DFT results

When monoclinic Ag₂HSeI in P2₁/m, no. 11 (in the K₂HSeI lattice) is calculated with r2SCAN (remark: without LO-TO splitting), the highest zone-center phonon frequency is 2357 cm-1. We ran PBEsol on monoclinic calcium metavanadate in C2/m, no. 12 (uniaxial strain ε = -1% along [001]) (remark: without LO-TO splitting) and found that its highest zone-center phonon frequency is 999 cm-1. Experiment gives unstrained CaV2O6 (C2/m) a highest zone-centre phonon of 958 cm⁻¹ (powder, Raman spectroscopy). When rhombohedral AuCrO₂ in R3̄m, no. 166 is calculated with PBEsol (remark: not the ground state; without LO-TO splitting), the highest zone-center phonon frequency is 614 cm-1. When TlNbO3 in R3m is calculated with r2SCAN (remark: without LO-TO splitting), the highest zone-center phonon frequency is 609 cm-1. When monoclinic SrPb₅Se₆ in C2/m, no. 12 is calculated with PET-OMat-S (machine-learned potential) (remark: without LO-TO splitting), the highest zone-center phonon frequency is 140 cm-1. We ran PBEsol on hexagonal niobium monoselenide in P6₃/mmc, no. 194 (in the NbS lattice) (remark: without LO-TO splitting) and found that its highest zone-center phonon frequency is 320 cm-1. When trigonal Pb₂GeSSe₅ in P3m1, no. 156 is calculated with r2SCAN+rVV10 (remark: without LO-TO splitting), the highest zone-center phonon frequency is 230 cm-1. When tetragonal La₂AsSe in P4/mmm, no. 123 is calculated with N12 (remark: without LO-TO splitting), the highest zone-center phonon frequency is 171 cm-1. We ran PBEsol on Li2Tl2STe3 in C2 (+0.5% biaxial strain in the (001) plane) (remark: without LO-TO splitting) and found that its highest zone-center phonon frequency is 387 cm-1. We ran r2SCAN on α-germanium telluride (shear strain of +0.75% between the [0001] and [11̄00] directions) (remark: without LO-TO splitting) and found that its highest zone-center phonon frequency is 158 cm-1. Measurements on unstrained GeTe (rhombohedral, R3m) find a highest zone-centre phonon of 122 cm⁻¹ (A1 mode, Raman). When monoclinic In₅PAs₂Sb₂ in C2/m, no. 12 is calculated with PBEsol (remark: without LO-TO splitting), the highest zone-center phonon frequency is 227 cm-1. We ran MACE-MPA-0 (machine-learned potential) on tetragonal Ti₂TaNbRu₄ in P4/mmm, no. 123 (remark: without LO-TO splitting) and found that its highest zone-center phonon frequency is 282 cm-1.